First-principles data

Within SevenNet-l3i5 (machine-learned potential), rhombohedral LaAuO₂ [R3̄m, no. 166] (at 10 GPa) is found to have an elastic constant C11 of 170.8 GPa, an elastic constant C12 of 101.8 GPa, an elastic constant C13 of 125.5 GPa, an elastic constant C33 of 236.8 GPa and an elastic constant C44 of -7.22 GPa. Within PBE+D3(BJ), trigonal zirconium molybdate (ZrMo₂O₈) [P3̄m1, no. 164] (+0.75% biaxial strain in the (0001) plane) is found to have a lattice constant a of 5.968 Å, a density of 3.901 g/cm³, a mean distance to the nearest neighbour of 1.793 Å, a shortest distance from Zr to its first shell of neighbours of 2.088 Å and a longest distance from Zr to its first shell of neighbours of 2.088 Å. In the lab, unstrained ZrMo2O8 (phase not stated) shows a density of 3.9 g/cm³. Within GW (G0W0 from PBE), zinc-blende BP [F-43m] (-4.5% biaxial strain in the (111) plane, other dimensions held) is found to have a theoretical band gap of 1.4 eV. Experiment gives unstrained BP (F-43m) a band gap of 2.0 eV (300 K). Within DFT-LDA, trigonal SnSi₅C₆ [P3m1, no. 156] (-3.6% biaxial strain in the (10-10) plane) is found to have a theoretical band gap of 0.2 eV. tetragonal niobium phosphide (NbP) [I4₁md, no. 109] (at 6 GPa) was studied in DFT (PBEsol), where its lattice constant a equals 3.294 Å, its lattice constant c equals 11.15 Å, its density equals 6.805 g/cm³, its mean distance to the nearest neighbour equals 2.495 Å, its shortest distance from P to its first shell of neighbours equals 2.495 Å and its longest distance from P to its first shell of neighbours equals 2.501 Å. Experimentally, NbP (I41md) at ambient pressure has a = 3.332 Å. Experimentally, NbP (β, I41md) at ambient pressure has a density of 6.54 g/cm³ (X-ray). trigonal Hf₄Ta₂CN₅ [P3̄m1, no. 164] was studied in DFT (PBE) (remark: doubtful: it includes the strain energy of another functional's geometry), where its energy of formation equals -1.3 eV/atom. Within r2SCAN meta-GGA, hexagonal tin dioxide (SnO₂) [P6₂22, no. 180] is found to have a volume of 23 Å³/atom. Experimentally, SnO2 (P42/mnm) has a volume of 11.91 Å³/atom (diffraction). Within LAK, rhombohedral Ni₃SO₆ [R3, no. 146] is found to have a net moment of 0.2 μB/atom. tetragonal Mg₂HfZrO₆ [P4/mmm, no. 123] was studied in r2SCAN meta-GGA (remark: doubtful), where its hole mass (harmonic mean over directions) equals 1.619 m_e. monoclinic RbTiV₂O₇ [P2/c, no. 13] was studied in PBE+U, where its net moment equals 0.1 μB/atom. Within PET-MAD-S 1.6 (machine-learned potential), tetragonal copper(I) sulfide (Cu₂S) [I4₁/amd, no. 141] (+2.25% biaxial strain in the (001) plane, other dimensions held) is found to have an energy relative to the unstrained cell of 8.382 meV/atom and a mean in-plane stress, positive in tension of 3.772 GPa. Within PBE+D3(BJ), Zn3Pb5O8 [P4mm] is found to have a hole mass (harmonic mean over directions) of 0.743 m_e. Within DFT (PBE), 2H-copper gallium oxide is found to have a lattice constant a of 3.017 Å, a lattice constant c of 11.54 Å, a density of 6.032 g/cm³ and a mean distance to the nearest neighbour of 1.905 Å. Experiment gives CuGaO2 (R-3m) a density of 6.034 g/cm³ (X-ray). tetragonal In₂PN [P4̄m2, no. 115] was studied in DFT (PBE), where its volume equals 21 Å³/atom. Within PBE+D3(BJ), tetragonal magnesium metastannate (MgSnO₃) [P4mm, no. 99] is found to have a density of 4.563 g/cm³, a mean distance to the nearest neighbour of 2.015 Å, a lattice constant a of 3.735 Å, a lattice constant c of 4.983 Å and a mean distance from the Sn site to its 5 nearest neighbours of 2.030 Å. rhombohedral Pb₂SSe [R3̄m, no. 166] was studied in LAK, where its theoretical band gap equals 1.0 eV. Experimentally, PbS0.5Se0.5 (alloy, Fm-3m) has a band gap of 0.33 eV (300 K). trigonal Hg₃S₂Se [P3m1, no. 156] (on the lattice of Cd3S2Se) was studied in DFT (PBE), where its bulk modulus equals 56 GPa. Ti6NbN7 [R-3m] (-2.25% uniaxial strain along [0001]) was studied in PET-MAD-S 1.6 (machine-learned potential), where its energy relative to the unstrained cell equals 4.170 meV/atom and its uniaxial stress, positive in tension equals -6.175 GPa. Within HSE06@PBE, trigonal CdZnS₂ [P3m1, no. 156] (+1.5% uniaxial strain along [1-100]) is found to have a theoretical smallest direct gap of 2.233 eV. hexagonal CdIn₂GeO₆ [P6̄m2, no. 187] was studied in DFT (PBEsol), where its volume equals 13 Å³/atom. fluorite-type AuGa₂ was studied in DFT (PBE), where its volume equals 20 Å³/atom. Measurements on it find a volume of 18.57 Å³/atom (diffraction). Within DFT (PBE), rhombohedral TiHfCN [R3m, no. 160] is found to have a density of states within about 0.2 eV of the Fermi level of 0.309 states/eV per atom and a mean Fermi velocity of 6.380 10⁵ m/s. NiAs-type MnSe [P63/mmc] (+2% biaxial strain in the (0001) plane, other dimensions held) was studied in DFT (PBE), where its largest spin moment on one atom equals 3.998 μB, its energy relative to the unstrained cell equals 5.367 meV/atom and its mean in-plane stress, positive in tension equals 2.638 GPa. Within MACE-MPA-0+D3(BJ) (machine-learned potential), Ga4TeSe2S [P3m1] is found to have a lowest optical phonon at the zone centre (negative if imaginary) of 21.73 cm⁻¹.